ordered Sc1.5In0.5BN3 [C2] was studied in DFT (PBEsol), where its electron effective mass equals 0.41 m₀.

WVS2Te2 [P3m1] ((0001) in-plane biaxial strain of +4.5%) was studied in DFT (PBE), where its calculated energy gap equals 0.00 eV.

B4N3Sb [Amm2] was studied in vdW-DF-cx (remark: doubtful: it includes the strain energy of another functional's geometry), where its enthalpy of formation equals -0.07 eV/atom.

A sheet of W3S4Se2 (+1.2% biaxial strain in its plane) was studied in HSE06@PBE (remark: doubtful), where its E_vac − E_CBM equals 3.39 eV.

Within revTPSS, V6FeGe [Pm-3] is found to have a density of states within about 0.2 eV of the Fermi energy of 0.945 states/eV per atom.

Within rev-vdW-DF2, C (carbon) [Fmmm] is found to have an average volume per atom of 8.8 Å^3/atom. In the lab, it shows a volume of 8.74 Å³/atom (diffraction).

Within PET-OMat-S (machine-learned potential), LuScO3 (lutetium scandate) [R3m] ([0001] axis strained uniaxially by -1.5%) is found to have an average volume per atom of 13.1 Å^3/atom.

Pb3Hg2ZnTe6 [P3m1] was studied in DFT (PBE), where its enthalpy of formation equals -0.23 eV/atom.